DFT results

GFN1-xTB (tight binding) run on theta-dinickel silicide (P6_3/mmc), at a pressure of 6 GPa finished: volume = 11.8 Å³ per atom [measured: Ni2Si (P63/mmc) at ambient pressure: volume = 10.51 Å³/atom (diffraction)]
DFT-LDA run on Nb4SSe7 (P3m1) (remark: doubtful: it includes the strain energy of another functional's geometry) finished: formation energy = -0.92 eV per atom
PBE+D3(BJ) run on BiInSe2Te (R3m) finished: formation energy = -0.35 eV per atom
DFT (PBEsol) run on VNbC2 (P-6m2) finished: density of states within about 0.2 eV of the Fermi level = 0.488 states/eV per atom, mean Fermi velocity = 4.356 10⁵ m/s, shear modulus (Hill average) = 147.6 GPa, Young's modulus (Hill average) = 382.8 GPa, elastic constant C11 = 549.7 GPa, elastic constant C12 = 175.3 GPa
TPSS run on PtNi3Al4 (P4/mmm) finished: density of states within about 0.2 eV of the Fermi level = 0.401 states/eV per atom
DFT-LDA run on HfWO4 (P2_1/c) finished: lattice constant a = 5.662 Å, lattice constant b = 4.805 Å, lattice constant c = 5.696 Å, density = 10.19 g/cm³, mean distance to the nearest neighbour = 1.996 Å, β of the conventional cell = 116.3 °
HSE06@PBE run on BaPt2S3 (P4_12_12), biaxial ε_∥ = -1.6%, (001) plane finished: theoretical smallest direct gap = 2.275 eV
DFT (PBEsol) run on Sr4RuIrO8 (C2/m) finished: volume = 13.5 Å³ per atom